Computed values

1. trigonal PdTeSe in P3m1, no. 156, H(i) (q = 0), 27-atom host supercell, chemical potentials taken from the elemental phases: PBE (remark: doubtful: it includes the strain energy of another functional's geometry) defect formation energy 0.97 eV
2. monoclinic In2SeS in Cm, no. 8: PBE+D3(BJ) volume 27.8 Å³/atom
3. orthorhombic GeC3(100) surface in Imm2, no. 44, 7.1 Å thin film: PET-OMat-S (machine-learned potential) surface energy 0.56 J/m2
4. rhombohedral TiNiSi4(11-20) surface in R-3m, no. 166, 5.5 Å thin film: vdW-DF-cx density of states within about 0.2 eV of the Fermi level 0.578 states/eV per atom
5. Mg2Cd2SeS3 in Cm: PBEsol mean electron mass 0.17 m_e
6. trigonal Gd2O2Se in P-3m1, no. 164: r2SCAN largest spin moment on one atom 6.854 μB
7. orthorhombic MgGeN2 in Pna2_1, no. 33, V(N) (q = 0) (site 2 of 2), 32-atom supercell: PBEsol net spin moment of the cell 1 μB, largest spin moment on one atom 0.079 μB
8. α-cristobalite SiO2(001) surface, 10.6 Å thin film: LDA surface energy 2.35 J/m2; vs experiment: SiO2 (amorphous): mean surface energy = 0.27 J/m² (surface enthalpy)
9. cubic Sr2TiFeO6 in Fm-3m, no. 225, Ca(Sr), 1/8 substitution: PBEsol density of states within about 0.4 eV of the Fermi level 0.294 states/eV per atom, spin polarisation near the Fermi level -93.54 %, net spin moment of the cell 8 μB, largest spin moment on one atom 1.523 μB
10. rhombohedral Hf3S5Te in R3, no. 146, two-dimensional structure, 1-layer: LDA ionization energy 5.95 eV
11. tetragonal Zr2N(001) surface in P4_2/mnm, no. 136, 8.2 Å thin film: LDA work function 3.31 eV
12. tetragonal VNbO4(100) surface in I-4m2, no. 119, 3.9 Å thin film: PBEsol net moment 0.33 μB/atom
13. Li2FeCoO4 in C2/m, (010) surface, 5.6 Å film: PBEsol surface energy 1.62 J/m2
14. hexagonal BN in P-6m2, no. 187, two-dimensional structure, 1-layer: r2SCAN+rVV10 electron affinity 0.86 eV; vs experiment: BN (cubic, F-43m): electron affinity = -0.3 eV
15. LiBeIrCu in F-43m, (110) surface, 7.8 Å film: PBEsol mean distance to the nearest neighbour 2.332 Å, distance between the film's outermost nuclei 7.741 Å, shortest distance between two atoms 2.237 Å
16. tetragonal MgCrO4(110) surface in I4_1/amd, no. 141, 4.7 Å thin film: r2SCAN (remark: doubtful) mean distance to the nearest neighbour 1.724 Å, distance between the film's outermost nuclei 4.319 Å, shortest distance between two atoms 1.661 Å
17. Be3ZnO4 in I-42m, neutral Be vacancy (site 2 of 2), under +0.5% of biaxial strain in the (001) plane, 40-atom cell: PBEsol net spin moment of the cell 2 μB, largest spin moment on one atom 0.216 μB
18. monoclinic Ga7AlAs8 in Pm, no. 6, N(As) (site 1 of 6), 1/16 substitution: r2SCAN lattice constant a 6.500 Å, lattice constant b 7.877 Å, lattice constant c 6.823 Å, mean distance from the doped site to its 4 nearest neighbours 2.047 Å, change in volume per atom -4.084 %
19. monoclinic WMoSe4 in C2/m, no. 12, two-dimensional structure, 1-layer: MACE-MPA-0 (machine-learned potential) (remark: doubtful: it includes the strain energy of another functional's geometry) energy of formation -0.63 eV/atom
20. orthorhombic SnSi2CGe2 in Imm2, no. 44: optB88-vdW density of states within about 0.2 eV of the Fermi level 0.225 states/eV per atom
21. ZrPtS2Se2 in Pm, sheet, 1 layer: HSE06@PBE calculated band gap 1.14 eV
22. B19′ NiTi, V(Ni) (q = 0), (010) biaxial strain ε = -1.5%, 24-atom cell, Ti-rich limit: PBE defect formation energy 1.20 eV
23. monoclinic VSnS2Se2 in Pm, no. 6, two-dimensional structure, 1-layer: PBE+D3(BJ) (remark: doubtful: differences from other cells or methods may come from unequal k-meshes, smearings or other settings) net moment 0.14 μB/atom
24. orthorhombic SnSiO4(110) surface in C222_1, no. 20, 10.5 Å thin film: revPBE+D3(BJ) (remark: doubtful: it includes the strain energy of another functional's geometry) surface energy 0.58 J/m2
25. monoclinic Mo3SSe4Te in Cm, no. 8, two-dimensional structure, 2 layers thick: PBE+D3(BJ) cleavage energy 0.58 J/m2
26. cubic Hf3TiO8 in P-43m, no. 215, V(O) (q = 0) (4-fold site), 24-atom supercell: PBEsol largest shift of a host atom 0.138 Å
27. rhombohedral GaAlO3(0001) surface in R-3, no. 148, 17.9 Å thin film: PBE0@PBE calculated smallest direct gap 6.086 eV; vs experiment: GaAlO3 (alloy, R-3c): band gap = 6.45 eV (film, XPS energy-loss onset)
28. Ge3N4 in I-43d: PBE (remark: doubtful) energy of formation 0.02 eV/atom; vs experiment: Ge3N4 (phase not stated): formation enthalpy = -15.1 kcal/mol (298 K)
29. tetragonal Sr2HfRuO6 in I4/m, no. 87, K(Sr), 1/6 substitution: PBEsol (remark: doubtful) substitution energy 2.75 eV
30. monoclinic BaPbSn2S4 in C2/m, no. 12: PBEsol energy of formation -0.88 eV/atom
31. K in Im-3m, (111) surface, 21.4 Å film: PBE density of states within about 0.2 eV of the Fermi level 0.872 states/eV per atom
32. hexagonal HfZrN2(11-20) surface in P-6m2, no. 187, 4.7 Å thin film: PBEsol work function 3.72 eV